DFT results

r2SCAN+D3(BJ) gives C8H12N4 [P-1] (remark: doubtful) a hole effective mass (harmonic mean over directions) of 7.808 m_0. GGA-PBEsol gives Au6InSn [Cmmm] (+2.25% shear strain between [100] and [010]) (remark: doubtful: two programs disagree under PBEsol) a refractive index at 193 nm of 1.101. HSE predicts that Hf4AuCu2Ga [R-3m] has a compression modulus of 136 GPa. HSE predicts that NpSi2 (neptunium disilicide) [C2/c] (+3% biaxial strain in the (001) plane) has a density of states within about 0.4 eV of the Fermi energy of 0.479 states/eV per atom. LDA gives SbSe2 [C2/m] (+1% biaxial strain in the (001) plane) a hole effective mass (harmonic mean over directions) of 0.207 m_0. RS-DDH predicts that TlNiAlF6 [P312] (remark: doubtful: the k-points may have missed a band edge, or a crossing of bands) has a calculated VBM–CBM gap of 8.3 eV. r²SCAN gives YSbO4 [I41/amd] a compression modulus of 134 GPa. PET-OMat-S (machine-learned potential) predicts that CoNiSn2 [P2_1/m] (remark: without LO-TO splitting) has a highest optical phonon frequency at Γ of 227 1/cm. r²SCAN gives TiFe2Al [P4/mmm] (-1.5% biaxial strain in the (100) plane) a density of states within about 0.2 eV of the Fermi energy of 0.798 states/eV per atom, a mean magnitude of the group velocity on the Fermi surface of 2.151 10⁵ m/s, a spin polarisation near the Fermi level of -76.65 %, a max. atomic spin moment ms of 0.590 μB, a strain energy per atom of 4.904 meV per atom and an average in-plane stress (tensile positive) of -4.943 GPa. In the lab, BN (hexagonal (h-BN), P63/mmc) shows a smallest direct gap of 6.45 eV (film, doped, 300 K, photocurrent excitation spectroscopy). DD-RSH-CAM predicts that r-boron nitride [R3m] (+1.5% shear strain between [1-100] and [11-20]) has a calculated minimum direct energy gap of 7.502 eV. r²SCAN gives UReB3 [P6_3/mmc] (+3.6% biaxial strain in the (0001) plane) a softest optical mode frequency at q = 0 (negative if unstable) of 120.8 1/cm. r²SCAN predicts that CoPtSi2 [Pmc2_1] has a Debye temperature (elastic) of 470.8 K. rVV10 gives C16H22O8 [P-1] a compression modulus of 13 GPa. PET-MAD-S 1.6+D3(BJ) (machine-learned potential) predicts that C30H32N2O2 [P-1] (at 1 GPa) has a softest optical mode frequency at q = 0 (negative if unstable) of 47.80 1/cm. GGA-PBEsol predicts that Sr2ScIn3O8 [R-3m] has an average volume per atom of 15 Å³ per atom. GGA-PBEsol predicts that LaAuO2 [Pnnm] (+1% biaxial strain in the (010) plane) (remark: doubtful) has a hole effective mass (harmonic mean over directions) of 0.984 m_0. r²SCAN predicts that ordered Sc0.75Al0.25N [P2_1/m] has an E_f of -2.0 eV atom⁻¹. HSE gives L12 TiPt3 [Pm-3m] (-3% uniaxial strain along [110]) a mean magnitude of the group velocity on the Fermi surface of 3.644 10⁵ m/s. SevenNet-0 (machine-learned potential) gives Cs2LuScTe4 [R-3m] a Hill-averaged shear modulus GH of 10.72 GPa, an E_Hill of 27.80 GPa, a C11 of 41.89 GPa, a C12 of 15.12 GPa, a C13 of 14.63 GPa and a C33 of 33.87 GPa. rev-vdW-DF2 predicts that ZnSb2Te [R3m] has a Hill-averaged shear modulus GH of 17.72 GPa, an E_Hill of 45.44 GPa, a C11 of 67.07 GPa, a C12 of 27.83 GPa, a C13 of 19.90 GPa and a C33 of 49.70 GPa. HSE gives MnTe (manganese(II) telluride) [P4_2/mnm] (remark: not the ground state) a net spin moment of 2.5 μB/atom. GGA-PBEsol predicts that CsCrTe2 [R3m] (+0.5% biaxial strain in the (0001) plane) has a lattice parameter a of 4.146 Å, a length of lattice vector c of 25.22 Å, a D_calc of 5.838 g/cm3, a mean nearest-neighbour distance of 2.990 Å, a minimum first-shell coordination distance d_min of Te of 2.756 Å and a first-shell Te bond distance (max.) of 2.764 Å. PET-OMAD-S+D3(BJ) (machine-learned potential) gives ordered CuI0.75Cl0.25 [P-43m] (-0.5% biaxial strain in the (001) plane) an average volume per atom of 23 Å³ per atom. MACE-MPA-0 (machine-learned potential) predicts that Na2BaSiSe4 [I-42m] has an E_f of -1.2 eV atom⁻¹. HSE predicts that Gd3Si2 [P4/mbm] has a density of states within about 0.2 eV of the Fermi energy of 0.451 states/eV per atom, a spin polarisation near the Fermi level of 26.98 % and a max. atomic spin moment ms of 7.472 μB. GGA-PBEsol predicts that Sc3GaO [Pmmm] has a softest optical mode frequency at q = 0 (negative if unstable) of 107.1 1/cm. r²SCAN predicts that Sr3WO6 (tristrontium tungstate) [Fm-3m] (at 3 GPa) has an average volume per atom of 15 Å³ per atom. r²SCAN predicts that C10H6Cl2N2O4 [P-1] (+2% biaxial strain in the (001) plane, other dimensions held) has a calculated VBM–CBM gap of 1.6 eV. HSE predicts that PbIn2SnO6 [R-3] (remark: doubtful: it includes the strain energy of another functional's geometry) has an E_f of -1.5 eV atom⁻¹. r²SCAN predicts that Y3Sc3AsSe5 [Cm] (on the lattice of Y3Sc3AsS5) has a mean nearest-neighbour distance of 2.653 Å and a mean bond length between the Se site and its 6 nearest neighbours of 2.727 Å. HSE06+D3(BJ) gives BiIn2YTe6 [Cm] a calculated minimum direct energy gap of 1.239 eV. r²SCAN predicts that ordered RuSi0.75Ge0.25 [R3] (remark: doubtful: the gap is so narrow that the bands may be inverted) has a hole effective mass (harmonic mean over directions) of 1.297 m_0.